Calculated properties

| compound | space group | system | theory | remark | result | measured |
|---|---|---|---|---|---|---|
| Pb₂Cs₂Cl₃Br₃ | Pmmm, #47 | - | GGA-PBEsol | - | lowest optical phonon at the zone centre (negative if imaginary) -30.88 cm⁻¹ | - |
| AuSe | P6₃mc, #186 | - | PBE+D4 | - | density of states within about 0.2 eV of the Fermi level 0.713 states/eV per atom; energy relative to the C2/m (form 1) structure 227.9 meV/atom | - |
| EuBi3 | P4/mmm | +0.75% biaxial strain in the (001) plane | WC | - | density of states within about 0.4 eV of the Fermi level 1.103 states/eV per atom; largest spin moment on one atom 6.745 μB | - |
| ordered In₀.₅Al₀.₅N | Cm, #8 | uniaxial [010] strain of +3.6% | PBE+D3 | - | theoretical smallest direct gap 1.205 eV | In0.5Al0.5N (alloy, wurtzite, P63mc): optical gap 2.56 eV (film, sputtered on sapphire, degenerate n-type 10^20-10^21 cm-3, Burstein-Moss shifted) |
| bcc K | - | - | GGA-PBE | - | density of states within about 0.2 eV of the Fermi level 0.744 states/eV per atom; mean Fermi velocity 8.355 10⁵ m/s; shear modulus (Hill average) 1.24 GPa; Young's modulus (Hill average) 3.34 GPa; elastic constant C11 4.08 GPa; elastic constant C12 3.43 GPa | shear modulus 0.9 GPa (Voigt-Reuss-Hill average of measured elastic constants), Young's modulus 3.4 GPa, C11 3.7 GPa (bcc, single crystal, 298 K), C12 3.1 GPa (300 K) |
| α-Cr | - | - | GGA-PBEsol | - | lattice constant a 2.812 Å; density 7.767 g/cm³; mean distance to the nearest neighbour 2.435 Å | a = 2.87 Å (bcc, 298 K), density 7.19 g/cm³ (wrought metal) |
| Rb₄PCl | P6̄m2, #187 | under 2 GPa | GGA-PBEsol | - | change in volume -11.45 % | - |
| gray As | - | uniaxial [11̄00] strain of +1.2% | PBE+D3(BJ) | - | lowest optical phonon at the zone centre (negative if imaginary) 152.4 cm⁻¹ | - |
| Ba2NiMoO6 | Fm-3m | on the lattice of Sr2NiMoO6 | GGA-PBEsol | - | largest spin moment on one atom 1.563 μB | Ba2NiMoO6 (Fm-3m): ordered moment 2.04 μB (for Ni, by neutron diffraction, on a powder) |
| VHfO₄ | Pmc2₁, #26 | uniaxial [001] strain of +1% | DFT-LDA | doubtful | spin polarisation near the Fermi level 47.84 % | - |
| PbSnBa₆O₂ | Fm3̄m, #225 | - | r²SCAN | doubtful: it includes the strain energy of another functional's geometry | formation energy -1.57 eV/atom | - |
| ZnBeSeTe | R3m, #160 | - | PBE0@PBE | - | theoretical smallest direct gap 2.859 eV | - |
| TiPd4AlI2 | Imm2 | -1.2% biaxial strain in the (001) plane | PBE+D3(BJ) | - | volume 19.9 Å³/atom | - |
| Zr₂PbBaO₆ | P4/mmm, #123 | - | PET-OMAD-S (machine-learned potential) | - | volume 14.4 Å³/atom | - |
| MgInAlO4 | R3m | - | WC | doubtful: it includes the strain energy of another functional's geometry | formation energy -2.51 eV/atom | - |
| CrTiB₃ | Cmcm, #63 | - | SevenNet-0 (machine-learned potential) | - | shear modulus (Hill average) 90.96 GPa; Young's modulus (Hill average) 240.6 GPa | - |
| Ni4GeSi3 | R3 | -1.5% biaxial strain in the (0001) plane | GGA-PBEsol | doubtful | density of states within about 0.2 eV of the Fermi level 0.349 states/eV per atom | - |
| PbSi₉ | I4̄m2, #119 | - | vdW-DF-cx | doubtful | density of states within about 0.2 eV of the Fermi level 0.071 states/eV per atom | - |
| ZnCd₂MgO₄ | Pm, #6 | - | PBE+D4 | doubtful: it includes the strain energy of another functional's geometry | formation energy -1.59 eV/atom | - |
| SnTi3S8 | P-4 | - | GGA-PBEsol | - | bulk modulus 18 GPa | - |
| FeS | P63mc | - | LDA (VWN) | doubtful | density of states within about 0.2 eV of the Fermi level 1.046 states/eV per atom; mean Fermi velocity 2.667 10⁵ m/s | - |
| SbBN2 | Cm | on the lattice of AlBN2 | rVV10 | - | mean distance to the nearest neighbour 1.689 Å | - |
| ZrTiSi4 | C2/m | - | GGA-PBEsol | - | volume 15.1 Å³/atom | - |
| Ti₂GaCuO₆ | R3, #146 | - | GGA-PBE | without LO-TO splitting | highest zone-center phonon 667 cm-1 | - |
| Al₂In₂NAs₃ | Pm, #6 | - | PBEsol+D3(BJ) | - | density of states within about 0.2 eV of the Fermi level 0.083 states/eV per atom | - |
| AuScGe | P4₂/mmc, #131 | - | SCAN | - | density of states within about 0.4 eV of the Fermi level 0.612 states/eV per atom | - |
| ZnHgCdS₃ | P3m1, #156 | -2.4% equibiaxial strain in (0001) | GGA-PBEsol | - | volume 22.4 Å³/atom | - |
| Pb₃SSe₂ | Immm, #71 | - | HSE | - | theoretical band gap 0.64 eV | - |
| ScBSb2 | P3m1 | - | r²SCAN | - | volume 23.1 Å³/atom | - |
| Ti₂ZrBa₃O₉ | P4mm, #99 | uniaxial [100] strain of +3% | MACE-MPA-0 (machine-learned potential) | - | volume 14.2 Å³/atom | - |
| thiospinel Cr₂MgS₄ | - | under 5 GPa | CHGNet 0.3.0 (machine-learned potential) | - | elastic constant C11 81.78 GPa; elastic constant C12 95.99 GPa; elastic constant C44 15.34 GPa | - |
| ZnPdSr₂O₄ | P4/mmm, #123 | - | GGA-PBEsol | doubtful | density of states within about 0.2 eV of the Fermi level 0.223 states/eV per atom | - |